First-principles data

AlGaP2 (space group P-4m2) by WC -> volume 20.5 Å³/atom
hcp hafnium metal by DFT-PBE -> density of states within about 0.2 eV of the Fermi level 0.787 states/eV per atom
MgCdIn4Se8 (space group F-43m) by HSE06@PBE -> calculated smallest direct gap 1.299 eV
orthorhombic W2IrPt (space group Pmm2, No. 25) by WC (remark: doubtful: it includes the strain energy of another functional's geometry) -> energy of formation -0.29 eV/atom
cubic PdCo3 (space group Pm-3m, No. 221) by DFT (r2SCAN) (remark: doubtful: it includes the strain energy of another functional's geometry) -> energy of formation 0.02 eV/atom
trigonal PbSi3C2Ge2 (space group P3m1, No. 156) by vdW-DF-cx -> volume 16.6 Å³/atom
monoclinic PtHgO2 (space group P21/c, No. 14), +2% uniaxial strain along [010] by DFT-PBEsol -> lattice constant a 4.940 Å, lattice constant b 4.553 Å, lattice constant c 5.393 Å, density 11.89 g/cm³, mean distance to the nearest neighbour 2.033 Å, shortest distance from O to its first shell of neighbours 1.994 Å
PrAlSn (space group I41md), +3% biaxial strain in the (001) plane by rSCAN -> density of states within about 0.2 eV of the Fermi level 1.250 states/eV per atom, spin polarisation near the Fermi level 75.39 %, largest spin moment on one atom 2.186 μB
hexagonal WGe (space group P-6m2, No. 187) by DFT (r2SCAN) -> bulk modulus 212 GPa
orthorhombic Fe2Pb2O7 (space group Ima2, No. 46) by DFT (r2SCAN) -> net moment 0.06 μB/atom
rhombohedral ScIn2GaO6 (space group R3, No. 146), -2.4% biaxial strain in the (0001) plane by DFT-PBE -> lowest optical phonon at the zone centre (negative if imaginary) 129.5 cm⁻¹
tetragonal Zn3SeTe2 (space group I-4m2, No. 119) by DFT-PBE -> volume 28.1 Å³/atom
C (space group Fd-3m) by DFT (r2SCAN) (remark: without LO-TO splitting) -> top optical phonon 1323 cm-1; vs measured: highest zone-centre phonon = 1332 cm⁻¹ (diamond, single crystal, T2g, Raman)
trigonal Ge13Si3 (space group P3m1, No. 156) by DFT-PBEsol (remark: doubtful: the gap is so narrow that the bands may be crossed or inverted) -> calculated band gap 0.07 eV
rhombohedral RuIr3O8 (space group R-3, No. 148), -0.8% biaxial strain in the (0001) plane by MACE-MPA-0 (machine-learned potential) -> energy relative to the unstrained cell 1.878 meV/atom, mean in-plane stress, positive in tension -3.752 GPa
wurtzite GaN (space group P63mc) by DFT (LDA) -> static permittivity 9.9; vs measured: static permittivity = 9 (wurtzite)
Mg2C2O3Se3 (space group C2) by DFT (r2SCAN) (remark: doubtful) -> hole mass (harmonic mean over directions) 1.175 m_e
orthorhombic Sn3Ge2C (space group Imm2, No. 44) by DFT-PBEsol -> density 6.040 g/cm³, mean distance to the nearest neighbour 2.257 Å, lattice constant a 4.026 Å, lattice constant b 12.05 Å, lattice constant c 5.820 Å, mean distance from the C site to its 4 nearest neighbours 2.154 Å
monoclinic MgBi2SnO6 (space group Cm, No. 8) by DFT-PBE -> calculated smallest direct gap 3.132 eV
1T-hafnium(IV) selenide (space group P-3m1, No. 164) by optB88-vdW -> lowest optical phonon at the zone centre (negative if imaginary) 91.16 cm⁻¹
rhombohedral HgPbSTe (space group R3m, No. 160) by DFT-PBEsol -> volume 31.1 Å³/atom
monoclinic InAlN2 (space group Cm, No. 8) by HSE06@PBE -> calculated smallest direct gap 2.262 eV; vs measured: Al0.5In0.5N (alloy, wurtzite, P63mc): optical gap = 2.56 eV (film, sputtered on sapphire, degenerate n-type 10^20-10^21 cm-3, Burstein-Moss shifted)
rhombohedral CdHgSTe (space group R3m, No. 160), at 1.5 GPa by MACE-MPA-0 (machine-learned potential) -> volume 30.7 Å³/atom
rhombohedral In3AlO6 (space group R3, No. 146), +1.6% biaxial strain in the (0001) plane, other dimensions held by DFT-PBE -> mean electron mass 0.18 m_e
rhombohedral Al2Se3 (dialuminum triselenide) (space group R-3c, No. 167) by DFT (LDA) -> volume 20.0 Å³/atom; vs measured: Al2Se3 (Cc): volume = 24.63 Å³/atom (diffraction)
monoclinic Na8Ni5O10 (space group Cm, No. 8) by PBE+U -> largest spin moment on one atom 1.060 μB
trigonal GaAlSb2 (space group P3m1, No. 156) by PBE0 -> calculated band gap 1.26 eV
GeSi2C3 (space group P63mc), -2.4% biaxial strain in the (11-20) plane, other dimensions held by GLLB-SC -> mean electron mass 0.43 m_e
monoclinic Sc2Ti2O7 (space group C2/m, No. 12), -0.75% uniaxial strain along [100] by DFT-PBEsol (remark: doubtful) -> hole mass (harmonic mean over directions) 1.291 m_e
trigonal SnPtS3Se (space group P3m1, No. 156), -2.4% biaxial strain in the (0001) plane by vdW-DF-C09 (remark: without LO-TO splitting) -> top optical phonon 347 cm-1
zircon-type BNbO4 by DFT-PBEsol -> density 5.257 g/cm³, mean distance to the nearest neighbour 1.565 Å, lattice constant a 6.220 Å, lattice constant c 5.477 Å, mean distance from the Nb site to its 8 nearest neighbours 2.068 Å; vs measured: density = 5.27 g/cm³ (zircon type, X-ray density), a = 6.214, c = 5.476 Å (zircon type)
K2AgInF6 (space group Fm-3m) by PET-OMat-S+D3(BJ) (machine-learned potential) -> bulk modulus 46 GPa